Calculated properties

monoclinic CdSe₆Sn₅(010) (space group #12), film 18.8 angstroms in thickness
functional: HISS
computed band gap: 0.43 eV

monoclinic I₆Mg₂V (space group #12), ultrathin sheet, 1 ML
functional: HSE12
computed band gap: 4.52 eV

trigonal Al₃Cu₂NiY₃ (space group #157), neutral antisite copper on the yttrium sublattice, 27-atom supercell, elemental reference states
functional: r2SCAN+SOC
remark: doubtful: it includes the strain energy of another functional's geometry
formation energy: 2.42 eV

rhombohedral InSc₂Se (space group #166)
functional: GGA-PBEsol
density of states within about 0.4 eV of the Fermi level: 0.512 states/eV per atom

cubic SbTi (space group #198)
functional: GGA-PBEsol
volume: 19.0 Å³/atom
expt.: SbTi (P63/mmc): volume 22.91 Å³/atom (diffraction)

tetragonal Ag₉Cu(101) (space group #123), film 11.3 angstroms in thickness
functional: PBEsol+D3(BJ)
remark: doubtful: it includes the strain energy of another functional's geometry
surface energy: 1.97 J/m2

PtAu3 (space group P-6m2), Co substituting for Pt, 1 in 9
functional: r²SCAN
lattice constant a: 2.831 Å
lattice constant c: 9.736 Å
change in volume per atom: -0.226 %

MnCr2TaO8 (space group Cmmm), (100) surface, 9.5 Å film
functional: r2SCAN+rVV10
remark: not the ground state
work function: 5.91 eV

trigonal F₆Hg₂Nb (space group #162), neutral mercury vacancy defect, 27 atoms per supercell
functional: r²SCAN
mean outward shift of the defect site's first shell of neighbours: 0.148 Å
largest shift of a host atom: 0.621 Å

HfTiMo2N2 (space group Pm), neutral Ti-on-Hf antisite, 24-atom cell, from the pure elements
functional: TM
remark: doubtful: it includes the strain energy of another functional's geometry
formation energy: -0.13 eV

Cs2TeO2F4 (space group C2/m), (010) surface, 12.5 Å film
functional: HSE12s
electron affinity: 2.11 eV

orthorhombic PdPtSi₂(010) (space group #26), film 18.0 angstroms in thickness
functional: r²SCAN
surface energy: 2.09 J/m2

hexagonal NiZn₃Zr₂ (space group #194)
functional: GGA-PBEsol
density of states within about 0.4 eV of the Fermi level: 0.877 states/eV per atom

rhombohedral CoFeSb₂Ti₂ (space group #160)
functional: PBEsol+DMFT
largest lasting moment of a d shell in the paramagnet: 0.781 μB
largest instantaneous moment of a d shell: 1.792 μB
mass enhancement of the quasiparticles: 1.589

Co₂Ni₅Pd₂, film, in (100) orientation,, ~10 Å thick, indexed on the ordered crystal's axes, outermost Co replaced by Mn
functional: WC
work function: 3.62 eV

HfTiAsP (space group P63mc), neutral Ti interstitial, 32-atom cell, from the pure elements
functional: MACE-MPA-0 (machine-learned potential)
formation energy: 1.49 eV